Within MACE-MPA-0 (machine-learned potential), CaSn3 (Pm-3m) is found to have a heat of formation of -0.39 eV/atom. In the lab, it shows a formation enthalpy of -180 kJ/mol (give or take 0.044, at 298 K).
Within rVV10, Bi2AlSbTe6 (Pm) is found to have a heat of formation of -0.20 eV/atom.
Within DFT (LDA), Fe<sub>2</sub>CoPtNi<sub>2</sub> (P4mm) is found to have a heat of formation of 0.01 eV/atom.
Within SCAN, TiNbN<sub>2</sub> (R-3m) (remark: doubtful: it includes the strain energy of another functional's geometry) is found to have a heat of formation of -1.50 eV/atom.
Within DFT (r2SCAN), CdHfO<sub>3</sub> (R3) (R3 order with 88% unlike pairs) is found to have a heat of formation of -2.81 eV/atom.
Ga6O (R-3m) was studied in DFT (LDA) (remark: doubtful: it includes the strain energy of another functional's geometry), where its heat of formation equals -0.37 eV/atom.
PtAuSe<sub>2</sub> (P2/m) was studied in DFT (LDA), where its heat of formation equals 0.04 eV/atom.
Al<sub>4</sub>PNSb<sub>2</sub> (I-42m) was studied in DFT (r2SCAN), where its heat of formation equals -0.45 eV/atom.
MgHgZn<sub>3</sub>Te<sub>5</sub> (Imm2) was studied in rSCAN (remark: doubtful: it includes the strain energy of another functional's geometry), where its heat of formation equals -0.57 eV/atom.
Within DFT (r2SCAN), Sc<sub>2</sub>TiO<sub>3</sub> (P-3m1) is found to have a heat of formation of -2.94 eV/atom.
Hf<sub>2</sub>ReCo<sub>3</sub> (P6<sub>3</sub>/mmc) was studied in TM (remark: doubtful: it includes the strain energy of another functional's geometry), where its heat of formation equals -0.38 eV/atom.
Within hybrid DFT (HSE06), InGaSe<sub>2</sub> (Imma) (remark: doubtful: it includes the strain energy of another functional's geometry) is found to have a heat of formation of -0.42 eV/atom.
ScNi2Cd (Fm-3m) was studied in TM, where its heat of formation equals -0.27 eV/atom.
Cd2HgZnTe4 (Pm) was studied in MACE-MPA-0 (machine-learned potential), where its heat of formation equals -0.41 eV/atom.
Within MS-PBEl, Sc<sub>3</sub>RuIr<sub>2</sub>In<sub>3</sub> (P-62m) (remark: doubtful: it includes the strain energy of another functional's geometry) is found to have a heat of formation of -0.57 eV/atom.
MnCo2Fe9 (P4/mmm) was studied in PET-OMat-S (machine-learned potential), where its heat of formation equals 0.07 eV/atom.
Y<sub>2</sub>ScNi<sub>9</sub> (R-3m) was studied in DFT (r2SCAN), where its heat of formation equals -0.35 eV/atom.
Ti5Co4Al (P4/mmm) was studied in DFT (r2SCAN) (remark: doubtful: it relaxed to a cell whose proportions differ from the given one's by over 8%), where its heat of formation equals -0.42 eV/atom.
Zn2GeSiAs4 (P1) was studied in DFT (r2SCAN), where its heat of formation equals -0.20 eV/atom.
NbO (P4/nmm) was studied in hybrid DFT (HSE06) (remark: doubtful: it includes the strain energy of another functional's geometry), where its heat of formation equals -1.80 eV/atom. As measured, NbO (Pm-3m) has a formation enthalpy of -406 kJ/mol (298 K).
Within DFT (r2SCAN), Y<sub>2</sub>SbTe (Fd-3m) is found to have a heat of formation of -1.52 eV/atom.
Rh<sub>6</sub>CoPt (Cmmm) was studied in DFT (r2SCAN), where its heat of formation equals 0.00 eV/atom.
Within DFT (LDA), ScTiMn<sub>4</sub> (P4/mmm) (remark: doubtful: it includes the strain energy of another functional's geometry) is found to have a heat of formation of -0.07 eV/atom.
RbNa<sub>2</sub>Bi (Cmcm) was studied in DFT (PBEsol), where its heat of formation equals -0.36 eV/atom.